First-principles data

Formula & Symmetry & System & Theory & Remark & Result & lab value \\
\hline
AgHg2AlSe4 & I-42m & (100) surface, 6.0 Å film & DFT-HSE06 & - & average nearest-neighbor distance 2.432 Å; vertical distance between the film's topmost and bottommost nuclei 6.563 Å; minimum atomic pair distance r$_{min}$ 2.375 Å & - \\
CaAgZn$_4$ & F$\bar{4}$3m & Sc$_{Ca}$ center, site fraction 1/4 & DFT-PBEsol & - & DOS within ~0.4 eV of E$_F$ 0.424 states/eV per atom & - \\
Zn$_6$SeTe$_5$ & Pm & V$_{Zn}^{×}$ center (site 2 of 6), calculated in a cell of 24 atoms & DFT-PBEsol & - & calculated largest gap near E$_F$ 1.098 eV; calculated electronic gap between occupied and empty levels 0.000 eV & - \\
NbW$_3$S$_2$Se$_6$ & Imm2 & V$_{W}^{×}$ center (next to 6 Se), calculated in a cell of 24 atoms & rVV10 & - & DOS within ~0.4 eV of E$_F$ 0.496 states/eV per atom & - \\
(101) V$_8$Mo surface & I4/mmm & 11.3 Å thick film & DFT-PBEsol & - & work function 3.96 eV & - \\
LiYB$_4$H$_{16}$ & P$\bar{4}$2m & V$_{H}^{×}$ center (site 2 of 3), supercell size: 44 atoms, reference: pure elements & r²SCAN+D3(BJ) & - & energy of formation 1.81 eV & - \\
open-framework Si (Si24) & - & - & DFT-r2SCAN & - & calculated largest gap near E$_F$ 0.695 eV; calculated electronic gap between occupied and empty levels 0.695 eV & band gap 1.29 eV (powder, optical absorption edge) \\
Cd$_2$HgSe$_3$ & R3 & Au$_{Cd}$ center (site 1 of 2), site fraction 1/8 & SCAN+rVV10 & doubtful & M$_{tot}$ per cell 0.482 Bohr magnetons; maximum spin magnetic moment on a single atom 0.112 Bohr magnetons & - \\
Hf$_2$Ta$_3$Si$_4$ & P2$_1$/c & V$_{Si}^{×}$ center (next to 3 Hf, 1 Si and 5 Ta), calculated in a cell of 36 atoms & DFT-HSE06 & - & DOS within ~0.4 eV of E$_F$ 0.229 states/eV per atom & - \\
Ta$_3$FeS$_6$ & P6$_3$22 & Co$_{Fe}$ center, site fraction 1/4 & optPBE-vdW & doubtful: it includes the strain energy of another functional's geometry & substitution energy 0.13 eV & - \\
Au$_8$CuGe$_2$ & C2/m & N$_{i}^{×}$ center, supercell size: 33 atoms, reference: pure elements & WC & doubtful: it includes the strain energy of another functional's geometry & energy of formation 2.08 eV & - \\
ordered NbAs$_{0.5}$P$_{0.5}$ & C2 & W$_{Nb}$ center (site 3 of 5), site fraction 1/16 & DFT-r2SCAN & - & unit-cell edge length a 10.74 Å; cell parameter along the b axis 11.56 Å; c lattice constant 4.801 Å; average bond length at the dopant site (6 nearest neighbors) 2.549 Å; change in cell volume per atom -0.691 % & - \\
In$_6$Ga & C2/m & - & DFT-r2SCAN & - & DOS within ~0.4 eV of E$_F$ 0.361 states/eV per atom & - \\
(010) Pb$_3$CdSeTe$_3$ surface & Amm2 & 22.0 Å thick film & DFT-HSE06 & doubtful: the cell's symmetry or starting geometry may have kept it from a lower structure & average nearest-neighbor distance 2.955 Å & - \\
TiW4 & I4/m & (110) surface, 14.9 Å film & r²SCAN+rVV10 & - & DOS within ~0.2 eV of E$_F$ 0.729 states/eV per atom & - \\
ordered Ga$_{0.4}$Al$_{0.6}$P$_{0.2}$As$_{0.8}$ & R3m & Zn$_{Al}$ center (site 2 of 3), site fraction 1/21 & DFT-r2SCAN & - & substitution energy 1.43 eV & - \\
ordered Ba$_{0.2}$Sr$_{0.8}$O & C2/m & - & r²SCAN+D4 & - & direction-averaged hole mass m$_h$ (harmonic mean) 1.507 m_e & - \\
Ba2ZnSe3 & Pnma & - & DFT-r2SCAN & - & calculated largest gap near E$_F$ 2.197 eV; calculated electronic gap between occupied and empty levels 2.197 eV & - \\
(101) RuNi$_2$Al$_3$ surface & P4/mmm & 11.2 Å thick film & PET-OMat-S (machine-learned potential) & - & E$_{surf}$ 2.31 J m-2 & - \\
SrRuO$_3$ & C222$_1$ & K$_{Sr}$ center (10-fold site), site fraction 1/8 & DFT-r2SCAN & - & unit-cell edge length a 5.590 Å; cell parameter along the b axis 9.635 Å; c lattice constant 9.323 Å; average bond length at the dopant site (10 nearest neighbors) 2.799 Å; change in cell volume per atom -0.025 % & - \\
ordered InTe$_{0.25}$S$_{0.75}$ & Pm & V$_{In}^{×}$ center (site 1 of 4), supercell size: 32 atoms, reference: pure elements & r²SCAN+SOC & - & energy of formation 3.38 eV & - \\
(110) AmP surface & Fm$\bar{3}$m & 10.0 Å thick film & DFT-PBEsol & - & DOS within ~0.2 eV of E$_F$ 1.487 states/eV per atom; electron spin polarization in an energy window around E$_F$ 92.59 %; maximum spin magnetic moment on a single atom 5.964 Bohr magnetons & - \\
(001) Ta$_2$WGe$_3$Si$_3$ surface & C2 & 19.8 Å thick film & PET-MAD-S 1.6 (machine-learned potential) & - & E$_{surf}$ 1.81 J m-2 & - \\
C15 CaRh$_2$ & - & Cd$_{Ca}$ center, site fraction 1/8 & DFT-PBEsol & - & DOS within ~0.4 eV of E$_F$ 1.036 states/eV per atom & - \\
MgSn$_4$Te$_5$ & C2/m & In$_{Sn}$ center (site 2 of 2), site fraction 1/12 & DFT-HSE06 & doubtful: it includes the strain energy of another functional's geometry & substitution energy -0.02 eV & - \\
Zn$_2$WCu$_{12}$ & C2/m & - & DFT-PBEsol & - & mean atomic volume 12.0 A^3/atom & - \\
Cu2SiSe3 & Cmc21 & - & PET-OMAD-S (machine-learned potential) & - & mean atomic volume 20.3 A^3/atom & - \\
(110) SrCaHgP$_2$ surface & Cmc2$_1$ & 12.3 Å thick film & sX-LDA & - & electron affinity 2.42 eV & - \\
SrAg2Te2 & C2/c & - & DFT-r2SCAN & - & mean atomic volume 31.3 A^3/atom & - \\
Mo$_3$Al$_8$ & C2/m & Sb$_{Mo}$ center (11-fold site), site fraction 1/9 & r²SCAN+SOC & - & substitution energy 3.62 eV & - \\
CsLiTeCl$_6$ & P312 & - & BLYP+D3(BJ) & - & calculated bandgap 2.85 eV & - \\
V$_3$B$_2$ & P4/mbm & Br$_{B}$ center, site fraction 1/12 & AM05 & doubtful: it includes the strain energy of another functional's geometry & substitution energy 4.88 eV & - \\